Calculated properties

Compound; Symmetry; Case; Functional; Remark; Result; observed
LiIn3P2Te2; P-4m2, tetragonal; -; SevenNet-l3i5 (machine-learned potential); without LO-TO splitting; highest Γ-point phonon frequency 323 cm^-1; -
CrSbBi; C2/m, monoclinic; lattice fixed to that of MoSbBi; r²SCAN+rVV10; -; "mean NN distance 2.781 Å; average distance from the Cr site to its 13 nearest neighbors 2.859 Å"; -
Pt5CoCu4Bi2; Cm, monoclinic; -; GGA-PBEsol; -; heat of formation 0.0 eV per atom; -
HfNi4Hg; F-43m, cubic; -; SevenNet-l3i5 (machine-learned potential); -; bulk elastic modulus 204 GPa; -
TiBi; P63/mmc, hexagonal; P63/mmc starting geometry; PBEsol+DMFT; -; calculated band-gap energy 0.0 eV; -
Ca2RuZnO6; I4/m; -; GGA-PBEsol; -; heat of formation -1.9 eV per atom; -
NbMnRhAl; F-43m, cubic; -; GGA-PBEsol; -; "ν_VRH 0.296; longitudinal sound velocity vl (polycrystalline) 6.629 km/s; shear sound speed (polycrystalline) 3.570 km/s; Debye temperature derived from elastic moduli 495.6 K"; -
C10H2F4O2S; P-1, triclinic; under 2 GPa pressure; r²SCAN+D3(BJ); -; wavenumber of the lowest-lying optical phonon at the Brillouin zone centre (negative if imaginary) 63.10 cm^-1; -
MgIn2SiTeSe3; Cm; -; LDA; -; calculated band-gap energy 0.0 eV; -
C11H12FIN4O3; P1, triclinic; under 1 GPa pressure; r²SCAN+D3(BJ); -; change in cell volume -6.328 %; -
Mn2Pd5Cu; I4/mmm, tetragonal; -; GGA-PBEsol; -; magnetic moment 1.1 μB/atom; -
InB6As7; R3, rhombohedral; -; GGA-PBEsol; -; electron effective mass m* 0.33 m_0; -
MgY2GaO; P4/mmm, tetragonal; -; GGA-PBEsol; -; wavenumber of the lowest-lying optical phonon at the Brillouin zone centre (negative if imaginary) 110.8 cm^-1; -
Ru2GeSi; P21; -; GGA-PBEsol; -; mean atomic volume 13 Å^3/atom; -
Cd2TeSO8; P-4m2, tetragonal; under 0.5 GPa pressure; SOGGA; doubtful: the cell may not be fully relaxed; mean atomic volume 27 Å^3/atom; -
C15 ZrFe2; Fd-3m; -1% biaxial strain in the (001) plane; SevenNet-0 (machine-learned potential); -; mean atomic volume 14 Å^3/atom; unstrained ZrFe2 (Fd-3m): volume 14.83 Å³/atom (diffraction)